DFT results

formula & space group & case & experiment & functional & remark & result \\
\hline
Na$_2$ZnSnO$_4$ & P1, No. 1 & - & - & DFT-LDA & - & cell volume per atom 11.0 Å³ per atom \\
β-diindium triselenide & - & - & volume = 27.85 Å³/atom (diffraction) & DFT-LDA & - & cell volume per atom 24.4 Å³ per atom \\
AlB$_2$N$_3$ & Cmc2$_1$, No. 36 & at 16 GPa & - & revTPSS & - & computed lowest direct bandgap 4.585 eV \\
L12 Pd$_3$Fe & - & - & - & r2SCAN meta-GGA & - & cell volume per atom 14.4 Å³ per atom \\
MgTe & Fm-3m & at 3 GPa & MgTe (P63mc) at ambient pressure: volume = 32.42 Å³/atom (diffraction) & r²SCAN+SOC & - & cell volume per atom 25.0 Å³ per atom \\
Na$_2$CdPb & F$\bar{4}$3m, No. 216 & - & volume = 25.22 Å³/atom (diffraction) & DFT-LDA & - & cell volume per atom 22.8 Å³ per atom \\
shandite Co$_3$Sn$_2$S$_2$ & - & - & volume = 15.54 Å³/atom (diffraction) & DFT-LDA & - & cell volume per atom 14.7 Å³ per atom \\
TaIr$_2$WO$_8$ & Cmm2, No. 35 & cell parameters taken from TaNb$_2$WO$_8$ & - & DFT (PBEsol) & doubtful & density of electronic states g(E) within roughly 0.4 eV on either side of the Fermi level 0.336 states/eV per atom \\
FeCoNi$_2$ & Fm$\bar{3}$m, No. 225 & - & - & EAM (force field) & without LO-TO splitting & top zone-centre optical mode 274 cm^-1 \\
CaPbHf$_2$O$_6$ & P4/mmm, No. 123 & - & - & SCAN & - & electron effective mass 0.70 m_0 \\
Na$_2$TaNbO$_6$ & R3, No. 146 & - & - & SevenNet-l3i5 (machine-learned potential) & - & elastic stiffness coefficient c$_{44}$ 41.59 GPa; Poisson's ratio (Hill) 0.295; longitudinal sound velocity v$_l$ (polycrystalline) 5.655 km/s; isotropic aggregate V$_S$ 3.048 km/s; Debye temperature from elastic constants 437.6 K \\
HfZrTiN$_3$ & P3m1, No. 156 & +0.8% axial strain in the [11$\bar{2}$0] direction & - & DFT (PBEsol) & - & mean transverse strain ε$_{trans}$ -0.210 % \\